Computed values

Q: What does SevenNet-0 (machine-learned potential) give for Ta₃AlC₂ MAX phase (-0.75% biaxial strain in the (10-10) plane)?
A: The volume is 13.3 Å³ per atom.
Measurements on unstrained Ta3AlC2 (P63/mmc) find a volume of 13.18 Å³/atom (293 K, diffraction).

Q: What does DFT-PBEsol give for Fe₃Pd₂ (space group Fmmm) (on the lattice of Fe3Co2)?
A: The mean distance to the closest neighbouring atom is 2.339 angstrom and the average Pd-site bond length (8 nearest neighbors) is 2.475 angstrom.

Q: What does DFT (LDA) give for KLaTi₂O₆ (space group P4/mmm) (-1.5% biaxial strain in the (100) plane)?
A: The calculated band-gap energy is 1.78 eV.

Task: estimate the DFT-PBE result for ordered CdIn₁.₅Ga₀.₅O₄ (space group R3̄m) (+0.8% biaxial strain in the (0001) plane).
Answer: a-axis lattice constant 6.577 angstrom, unit-cell edge length c 15.54 angstrom, ρ 6.565 g/cc, mean distance to the closest neighbouring atom 2.130 angstrom, shortest O–X distance (X in the first shell) 2.073 angstrom and maximum distance from O to its first-shell neighbors 2.243 angstrom

Q: What does HSE03 give for Ba₂InVO₆ (space group P4/mmm)?
A: The calculated band-gap energy is 0.00 eV.

Task: estimate the DFT-PBEsol result for Ni₆TlAlN₂ (space group P4/mmm) (+1.5% biaxial strain in the (001) plane).
Answer: electronic DOS in a window of about ±0.2 eV centered on the Fermi energy 0.561 states/eV per atom, E_strain 4.574 meV atom⁻¹ and average in-plane normal stress (+ tensile, − compressive) 4.479 GPa

Q: What does DFT-PBEsol give for CuNi3Zn4 (space group I4/mmm) (+0.8% biaxial strain in the (001) plane)?
A: The volume is 11.7 Å³ per atom.

Task: estimate the PBE0@PBE result for GaInY2N4 (space group P2/m).
Answer: calculated minimum direct band gap 3.571 eV